## GaAlBi2 in P-4m2, +1.5% shear strain between [100] and [001]
SevenNet-0 (machine-learned potential) results
remark: without LO-TO splitting
top zone-centre optical mode: 257 cm⁻¹

## wurtzite CuH
CHGNet 0.3.0 (machine-learned potential) results
remark: without LO-TO splitting
top zone-centre optical mode: 1147 cm⁻¹

## ordered PbHf$_{0.5}$Ti$_{0.5}$O$_3$ in P4mm, no. 99
LDA results
remark: without LO-TO splitting
top zone-centre optical mode: 787 cm⁻¹

## Cu2HgSiO4 in P-3m1
SevenNet-l3i5 (machine-learned potential) results
remark: without LO-TO splitting
top zone-centre optical mode: 669 cm⁻¹

## AsB$_3$ in Cm, no. 8
rVV10 results
remark: without LO-TO splitting
top zone-centre optical mode: 1163 cm⁻¹

## C$_2$HfTa in P4/mmm, no. 123, under 10 GPa
PET-OMAD-S (machine-learned potential) results
remark: without LO-TO splitting
top zone-centre optical mode: 670 cm⁻¹

## rock-salt BaSe in Fm$\bar{3}$m, no. 225, ε$_{biax}$ = +1.5% in the (001) plane, all other strains zero
PBEsol results
remark: without LO-TO splitting
top zone-centre optical mode: 111 cm⁻¹
experiment: unstrained BaSe (Fm-3m): highest zone-centre phonon = 100 cm⁻¹ (infrared reflection TO mode)

## B$_2$NP in P$\bar{6}$m2, no. 187
rev-vdW-DF2 results
remark: without LO-TO splitting
top zone-centre optical mode: 1340 cm⁻¹

## Al$_2$Mo in I4/mmm, no. 139
MACE-MPA-0 (machine-learned potential) results
remark: without LO-TO splitting
top zone-centre optical mode: 263 cm⁻¹

## ordered Nb$_{0.5}$Ta$_{0.5}$N in P$\bar{3}$m1, no. 164
PET-OMat-S (machine-learned potential) results
remark: without LO-TO splitting
top zone-centre optical mode: 519 cm⁻¹

## ordered Sc$_{0.5}$Al$_{0.5}$N in P4/mmm, no. 123, ε$_{biax}$ = +2% in the (110) plane, all other strains zero
PBE results
remark: without LO-TO splitting
top zone-centre optical mode: 573 cm⁻¹

## Si$_4$TaTi$_3$ in Pmmm, no. 47
PBE results
remark: without LO-TO splitting
top zone-centre optical mode: 387 cm⁻¹